According to PBE, the point defect $\mathrm{Ti_{Ta}}$ in LuTaO$_4$ (space group P2/c) (1 out of 4) has a lattice constant a of 5.012 Å, a lattice constant b of 5.692 Å, a lattice constant c of 5.244 Å, a mean distance from the doped site to its 6 nearest neighbours of 2.010 Å and a change in volume per atom of -1.112 %.
At the r2SCAN level, the neutral point defect $\mathrm{Sn_{Cu}}$ (site 3 of 3) in Cu$_5$AuSn$_2$ (space group Amm2) (32-atom host supercell) shows a density of states within about 0.4 eV of the Fermi level of 0.253 states/eV per atom.
According to PBE+D3(BJ), a sheet of BiSbTe$_3$ (space group R3m) (layer number N = 1) has a mean electron effective mass of 0.10 m_e.
At the vdW-DF-cx level, SiGe$_2$N$_4$ (space group I$\bar{4}$2d) shows a calculated band gap of 2.35 eV.
At the LDA level, a sheet of ScBiSSeTe shows a formation energy of -0.92 eV/atom.
According to PBEsol, the (11-20) surface of CuPt-ordered Ga2PAs (space group R3m) (7.8 Å film) has an ionization energy of 5.15 eV.
At the PET-MAD-S 1.6 (machine-learned potential) level, a (100) slab of CsLaCdN$_2$ (space group Cmc2$_1$) (d$_{slab}$ = 3.7 Å) shows a surface energy of 0.50 J/m2.
According to PET-OMat-S (machine-learned potential), Cu3Au-type PdCu$_3$ has a volume of 12.8 Å³/atom. Experiment gives it a volume of 12.56 Å³/atom (diffraction).
According to MACE-MPA-0 (machine-learned potential), a sheet of Sn2GeSe6 has a formation energy of -0.27 eV/atom.
According to PBE, a (001) slab of Mg$_2$ZnO$_3$ (space group Immm) (d$_{slab}$ = 13.6 Å) has a mean distance to the nearest neighbour of 2.077 Å, a distance between the film's outermost nuclei of 12.12 Å and a shortest distance between two atoms of 2.011 Å.
At the PBE level, the (110) surface of MgO (space group F-43m) (16.3 Å film) shows a calculated band gap of 2.86 eV. Experiment gives bulk MgO (rock-salt, Fm-3m) a band gap of 8.0 eV (approximate value).
According to PBE, the neutral point defect $\mathrm{V_{C}}$ in GeSiC$_2$ (space group P$\bar{4}$m2) (32-atom host supercell) (remark: doubtful: the moment doesn't fit the electron count, so bands are partly filled on this k-mesh) has a net spin moment of the cell of 0.970 μB and a largest spin moment on one atom of 0.113 μB.
At the PBE level, the neutral point defect $\mathrm{V_{Ta}}$ in HfTaNbC$_3$ (space group P3m1) (24-atom host supercell) shows a mean outward shift of the defect site's first shell of neighbours of 0.060 Å and a largest shift of a host atom of 0.080 Å.
According to PBE, a (110) slab of zincblende InSb (space group F$\bar{4}$3m) (d$_{slab}$ = 7.0 Å) has an ionization energy of 4.59 eV. As measured, it has an ionisation energy of 4.77 eV (single crystal, (110) face, 300 K, p-type, 5e14 cm-3, photoelectric emission).
At the PET-MAD-S 1.6+D3(BJ) (machine-learned potential) level, a sheet of Bi$_2$Te$_3$ (space group R$\bar{3}$m) (2-layer) shows a cleavage energy of 0.33 J/m2.
According to r2SCAN+D3(BJ), a (11$\bar{2}$0) slab of SrSi$_2$ (space group R$\bar{3}$m) (d$_{slab}$ = 9.7 Å) has a density of states within about 0.2 eV of the Fermi level of 0.478 states/eV per atom.
According to PW91, the (001) surface of ZnP2 (space group P41212) (4.6 Å film) (remark: doubtful: it includes the strain energy of another functional's geometry) has a surface energy of 0.51 J/m2.
At the r2SCAN level, rutile TiO$_2$ (space group P4$_2$/mnm) shows a calculated widest gap near the Fermi level of 2.281 eV and a calculated gap between filled and empty levels of 2.281 eV. Measurements on it find a band gap of 3.0 eV (rutile).
At the PBEsol level, the point defect $\mathrm{N_{O}}$ in HfZrO$_4$ (space group I4$_1$/a) (6.25% N doping) shows a net spin moment of the cell of 1 μB and a largest spin moment on one atom of 0.595 μB.
At the PBE level, the neutral point defect $\mathrm{V_{Si}}$ (next to 5 Si, 1 Ta and 4 W) in TaW$_3$Si$_8$ (space group Pmmm) (24-atom supercell, referenced to the pure elements) shows a formation energy of 2.65 eV.
According to PBE+D3(BJ), the point defect $\mathrm{P_{Se}}$ (next to 3 Nb) in NbWSe$_2$Te$_2$ (space group P3m1) (1 out of 8) has a substitution energy of 1.15 eV.
According to PBE, a (11$\bar{2}$0) slab of KCaCO$_3$F (space group P$\bar{6}$m2) (d$_{slab}$ = 12.9 Å) has a mean distance to the nearest neighbour of 1.779 Å, a distance between the film's outermost nuclei of 12.37 Å and a shortest distance between two atoms of 1.267 Å.
According to AM05, the point defect $\mathrm{Bi_{Sn}}$ (site 2 of 2) in Cu$_4$CdZnSn$_2$S$_8$ (space group P$\bar{4}$2m) (1 out of 4) has a calculated gap between filled and empty levels of 0.000 eV.
According to PBEsol, cubic Mn$_3$Ga (space group Fm$\bar{3}$m) (remark: not the ground state) has a volume of 11.3 Å³/atom.
According to PBE, HfZrN (space group Pmn21) has a density of states within about 0.4 eV of the Fermi level of 0.461 states/eV per atom.
According to optB88-vdW, MoGeSi (space group Cmcm) has a density of states within about 0.4 eV of the Fermi level of 0.194 states/eV per atom.
At the LDA level, the neutral point defect $\mathrm{V_{S}}$ (site 2 of 3) in Ga$_4$SeS$_3$ (space group P3m1) (32-atom supercell at -2.4% equibiaxial strain parallel to (0001), pure elements as reservoirs) (remark: doubtful: it includes the strain energy of another functional's geometry) shows a formation energy of 3.11 eV.
According to revPBE, a (10$\bar{1}$0) slab of Ta$_2$NbC$_3$ (space group P$\bar{3}$m1) (d$_{slab}$ = 5.4 Å) has a work function of 3.85 eV.
According to PW91, a sheet of C (space group R$\bar{3}$m) (3-layer) has a calculated band gap of 0.00 eV. Experimentally, C (graphene) has a band gap of 0.0 eV (monolayer, large-area graphene, zero-gap).
According to LDA, ZrSe$_3$ (space group P2$_1$/m) has a calculated band gap of 0.19 eV. In experiments on it, the optical gap is 1.25 eV (ZrSe3 type).
According to PBE, Ti$_3$V$_2$Ge$_3$ (space group P6$_3$/mcm) has a density of states within about 0.4 eV of the Fermi level of 0.765 states/eV per atom.
At the rVV10 level, WMoO$_6$ (space group Pmc2$_1$) shows a mean electron effective mass of 0.87 m_e.